Calculated properties

At the r²SCAN level, rhombohedral LuCaS2 (R-3m) shows a volume of 20.9 Å³ per atom.
At the TM level, Zr2Se (P63/mmc) (+1% biaxial strain in the (11-20) plane) shows a volume of 21.7 Å³ per atom. When unstrained Zr2Se (Pnnm) is measured, the volume is 19.91 Å³/atom (diffraction).
According to rVV10, monoclinic LaIn2BiTe6 (Cm) has a volume of 35.8 Å³ per atom.
According to rMS-RPBEl, hexagonal Hf3Zr3Ge2Si (P-62m) has a volume of 19.6 Å³ per atom.
At the MACE-MPA-0 (machine-learned potential) level, TiCoAgCu (F-43m) shows a volume of 14.0 Å³ per atom.
According to GFN1-xTB (tight binding), zinc-blende aluminum arsenide has a volume of 21.7 Å³ per atom. In experiments on it, the volume is 22.67 Å³/atom (diffraction).
At the optPBE-vdW level, tetragonal TiCs2Br5I (I4mm) (under biaxial strain of +1% in the (110) plane) shows a volume of 37.2 Å³ per atom.
At the r2SCAN+SOC level, orthorhombic Pt3TaSc2 (Immm) shows a volume of 18.2 Å³ per atom.
At the PET-OMat-S (machine-learned potential) level, tetragonal In2HgZn3Y6 (I4mm) shows a volume of 24.7 Å³ per atom.
At the r²SCAN level, rhombohedral ordered NbGa0.5Al1.5 (R-3m) (P = 3 GPa) shows a volume of 15.3 Å³ per atom.
At the PBEsol level, tetragonal CuAgPt2 (P4mm) shows a volume of 14.5 Å³ per atom.
At the PBEsol level, monoclinic Sc2Cu2STe3 (C2) (under biaxial strain of +1% in the (100) plane) shows a volume of 22.5 Å³ per atom.
At the PBEsol level, cubic AlRbCs2F6 (Fm-3m) shows a volume of 18.2 Å³ per atom.
At the HSE06 level, orthorhombic Ga2NAs (Pmc2_1) shows a volume of 16.4 Å³ per atom.
At the PBEsol level, YNi3Zn2 (P6/mmm) shows a volume of 14.1 Å³ per atom.
At the HSE06 level, cubic antiperovskite Ca3GeO (Pm-3m) shows a volume of 21.0 Å³ per atom. Measurements on Ca3GeO (Pm-3m) find a volume of 21.14 Å³/atom (diffraction).
According to PBEsol, tetragonal PtLaN (P4_2/mmc) has a volume of 17.8 Å³ per atom.
According to PET-OMat-S (machine-learned potential), rhombohedral NbAg3S3Se (R3m) has a volume of 28.5 Å³ per atom.
At the r²SCAN level, rhombohedral LuNaO2 (R3m) shows a volume of 13.5 Å³ per atom.
According to PET-OMAD-S (machine-learned potential), tetragonal strontium thioaluminate (I422) has a volume of 22.8 Å³ per atom.
At the PBEsol level, TiAuIn2 (P4/mmm) shows a volume of 18.7 Å³ per atom.
According to r²SCAN, Nb5Mo (Cmmm) has a volume of 17.6 Å³ per atom.
According to PBE0, tetragonal BiNa2OF5 (I4mm) has a volume of 18.1 Å³ per atom.
At the HSE06 level, Ca2MnNi2 (C2/m) shows a volume of 20.3 Å³ per atom.